Compound  Space group  System  Method  Remark  Result  lab value
CaTiAs2  R-3m, no. 166  -  r2SCAN, with independent particles  -  imaginary part of the film's refractive index at 193 nm 1.67; n (film, λ = 193 nm) 1.57; thickness for OD 3 at 193 nm 65 nm  -
lithium aluminate (LiAlO2)  P41212, no. 92  -  r²SCAN  -  V/N 10.4 Å3/atom  volume 10.52 Å³/atom (diffraction)
CuGeAsS  Pca21, no. 29  -  HSE  -  calculated direct gap E_g^dir 1.24 eV; calculated electronic band gap E_g with SOC included 1.12 eV; D_calc 4.96 g/cm³; E_hull (compound itself excluded from the hull) 21 meV atom⁻¹  -
BaLaCu10  Pmmm, no. 47  -  r²SCAN  -  plasma frequency anisotropy ω_p,mid/ω_p,max along the principal axes 0.63; solar absorptivity of a planar surface 33 %; visible light transmittance of a film 200 nm thick 0.00 %; localised surface plasmon Q factor (−ε_1/ε_2) for 555 nm light 0.32; reflectance (555 nm) 51 %; ΔR between polarizations at 555 nm 16 points  -
Y3Pd2  R-3  -  r2SCAN+rVV10  -  G 10 GPa; Young's modulus 28 GPa  -
SmTaN2  P63/mmc, no. 194  -  r²SCAN  4f moments left out  magnetization M 0.00 μB per atom  -
Al3CrO6  R3, no. 146  -  r²SCAN  -  D_calc 4.32 g/cm³; E_hull (compound itself excluded from the hull) 21 meV atom⁻¹; atomisation energy per atom 6.20 eV/atom  -
double perovskite LiLa2MoO6  -  -  r2SCAN+U  -  Debye sound velocity 3.17 km/s; maximum speed of sound in any direction 5.91 km/s; speed of the slowest acoustic mode in its slowest direction 2.28 km/s; polycrystalline acoustic impedance 32.7 MRayl; κ_min (Cahill, 300 K) 1.00 W m-1 K-1  -
AgIn5Se8  P-42m, no. 111  -  HSE  -  calculated direct gap E_g^dir 1.25 eV; calculated electronic band gap E_g with SOC included 1.17 eV  band gap 1.1 eV (polycrystal, UV-vis absorption edge)
Na5Sn2  R-3m  -  rev-vdW-DF2  -  D_calc 3.09 g/cm³; E_hull (compound itself excluded from the hull) 1 meV atom⁻¹; electronic DOS g(E_F) 0.26 per eV per atom  -
lanthanum copper oxysulfide (LaCuOS)  P4/nmm, no. 129  temperature: 300  Boltzmann equation in PET-MAD, on a structure that the potential relaxed and DFT didn't  -  mean lattice thermal conductivity κ_L at 300 K (BTE, machine learning potential) 3.51 W m-1 K-1; phonon thermal conductivity in the direction of highest conductivity at 300 K from Boltzmann transport calculations with an ML potential 4.71 W m-1 K-1; κ_L along the lowest-κ direction at 300 K (MLIP, BTE) 1.11 W m-1 K-1; lattice thermal conductivity anisotropy ratio κ_max/κ_min at 300 K (BTE, machine-learned potential) 4.25; MLIP-BTE average κ_lat at 300 K with no isotope scattering 3.52 W m-1 K-1; average phonon linewidth as a percentage of frequency at 300 K from a BTE calculation with a machine learning potential (MLP) 7.55 %  -
chalcopyrite silver aluminum telluride  -  -  Meep, on r2SCAN with the gap of HSE06  -  wire grid polariser extinction ratio (ER) at 365 nm 16.9 dB; wire grid polariser transmission at 365 nm 73 %  -
tungsten pentoxide (W2O5)  Cmmm, no. 65  -  r2SCANh  the magnetic order is undecided  magnetization M 0.00 μB per atom  -
In2SnSe  I-42d, no. 122  -  r2SCAN with spin-orbit coupling  -  signed inversion gap at the r2SCAN level (positive if normal, negative if inverted) -0.15 eV  -
HfGeO4  I41/a  -  HSE06, with r2SCAN's spin-orbit correction  -  calculated band gap energy E_g of the photodiode material 6.22 eV  -
Sr3Cu2Si3  Amm2, no. 38  -  GGA-PBEsol  -  logarithmic average phonon frequency ω_log 14.6 meV; intrinsic London penetration depth 103 nm; clean-limit coherence length 157 nm; Fermi-surface variation of the superconducting energy gap Δ 51 %; λ⟨ω²⟩ 221 meV²  -